Simulation summary

[SevenNet-l3i5 (machine-learned potential)] Sr2PtH4 (I4/mmm), -2% biaxial strain in the (001) plane (remark: without LO-TO splitting): highest zone-center phonon frequency = 1951 cm-1
[DFT (PBEsol)] lead mercury zinc sulfide (Pb2HgZnS4) (P3m1) (remark: without LO-TO splitting): highest zone-center phonon frequency = 304 cm-1
[DFT (PBEsol)] Ag4Cl3Br (I-42m) (remark: without LO-TO splitting): highest zone-center phonon frequency = 202 cm-1
[r2SCAN meta-GGA] magnesium tantalum nitride (MgTaN2) (I4_1/amd) (remark: without LO-TO splitting): highest zone-center phonon frequency = 593 cm-1
[DFT (PBEsol)] Ga2TeS (R3m) (remark: without LO-TO splitting): highest zone-center phonon frequency = 198 cm-1
[r2SCAN meta-GGA] Ba4AsSe2Cl (P2/m) (remark: without LO-TO splitting): highest zone-center phonon frequency = 147 cm-1
[PET-MAD-S 1.6+D3(BJ) (machine-learned potential)] CdSiN2 (I-42d), (001) in-plane biaxial strain of -2.4% (remark: without LO-TO splitting): highest zone-center phonon frequency = 941 cm-1
[r2SCAN meta-GGA] In3AsO4 (P6_3) (remark: without LO-TO splitting): highest zone-center phonon frequency = 795 cm-1
[PET-OMAD-S (machine-learned potential)] zirconium tantalum vanadium silicide (ZrTaVSi6) (P2) (remark: without LO-TO splitting): highest zone-center phonon frequency = 405 cm-1
[r2SCAN meta-GGA] In3BSb4 (I-42m) (remark: without LO-TO splitting): highest zone-center phonon frequency = 501 cm-1
[r2SCAN meta-GGA] magnesium silicide (Mg2Si) (Fm-3m), (001) in-plane biaxial strain of +2% (remark: without LO-TO splitting): highest zone-center phonon frequency = 274 cm-1; vs lab value: unstrained Mg2Si (Fm-3m): highest zone-centre phonon = 267 cm⁻¹ (at 300 K)
[PBEsol+D3(BJ)-ATM] Al2Se5 (I4/m) (remark: without LO-TO splitting): highest zone-center phonon frequency = 406 cm-1
[r2SCAN meta-GGA] MoS3 (Imma) (remark: without LO-TO splitting): highest zone-center phonon frequency = 458 cm-1
[SevenNet-l3i5 (machine-learned potential)] MgAg2SnTe4 (I-4) (remark: without LO-TO splitting): highest zone-center phonon frequency = 224 cm-1
[PET-OMat-S (machine-learned potential)] CaMgIn intermetallic (P4/nmm), 3 GPa (remark: without LO-TO splitting): highest zone-center phonon frequency = 251 cm-1
[r2SCAN meta-GGA] YPb2SbO6 (C2/m) (remark: without LO-TO splitting): highest zone-center phonon frequency = 737 cm-1
[MACE-MPA-0 (machine-learned potential)] ScZrPd4Ga2 (P-6m2) (remark: without LO-TO splitting): highest zone-center phonon frequency = 206 cm-1
[PET-OMat-S (machine-learned potential)] tantalum hafnium molybdenum phosphide (Ta2Hf2MoP5) (P-6m2) (remark: without LO-TO splitting): highest zone-center phonon frequency = 403 cm-1
[HISS] Nb2Ru intermetallic (P-3m1) (remark: without LO-TO splitting): highest zone-center phonon frequency = 265 cm-1
[DFT (PBEsol)] SrZn2Al2 intermetallic (I4/mmm) (remark: without LO-TO splitting): highest zone-center phonon frequency = 253 cm-1
[Stillinger-Weber (force field)] cadmium mercury telluride (Cd3HgTe4) (Pmm2) (remark: without LO-TO splitting): highest zone-center phonon frequency = 201 cm-1
[r2SCAN meta-GGA] francium yttrium selenide (FrYSe2) (R-3m), uniaxial [11-20] strain of +1.6% (remark: without LO-TO splitting): highest zone-center phonon frequency = 200 cm-1
[PET-OMat-S (machine-learned potential)] AcSCl (F-43m), -0.5% biaxial strain in the (111) plane (remark: without LO-TO splitting): highest zone-center phonon frequency = 212 cm-1
[DFT (PBEsol)] AcZn2PN4 (I-42m), (100) in-plane biaxial strain of +1.5% (remark: without LO-TO splitting): highest zone-center phonon frequency = 831 cm-1
[PET-MAD-S 1.6+D3(BJ) (machine-learned potential)] AuSbS2 (Cm) (remark: without LO-TO splitting): highest zone-center phonon frequency = 336 cm-1
[DFT (PBEsol)] Li2Ga2STe3 (C2) (remark: without LO-TO splitting): highest zone-center phonon frequency = 373 cm-1
[DFT (PBEsol)] scandium silver oxide (ScAgO2) (P6_3/mmc), 8 GPa (remark: without LO-TO splitting): highest zone-center phonon frequency = 717 cm-1
[r2SCAN meta-GGA] Y6Ge3Se2S (C2/m), +1.5% biaxial strain in (001), no Poisson relaxation (remark: without LO-TO splitting): highest zone-center phonon frequency = 211 cm-1
[DFT (PBEsol)] rubidium gold sulfide (RbAu3S2) (P-3m1) (remark: without LO-TO splitting): highest zone-center phonon frequency = 344 cm-1
[DFT (PBEsol)] Hf2TiAg (P4/mmm) (remark: without LO-TO splitting): highest zone-center phonon frequency = 240 cm-1
[DFT (PBEsol)] W2RuCu intermetallic (Cmmm) (remark: without LO-TO splitting): highest zone-center phonon frequency = 241 cm-1
[DFT-LDA] Rb2CaMgF6 (Fm-3m), at 4.5 GPa (remark: without LO-TO splitting): highest zone-center phonon frequency = 551 cm-1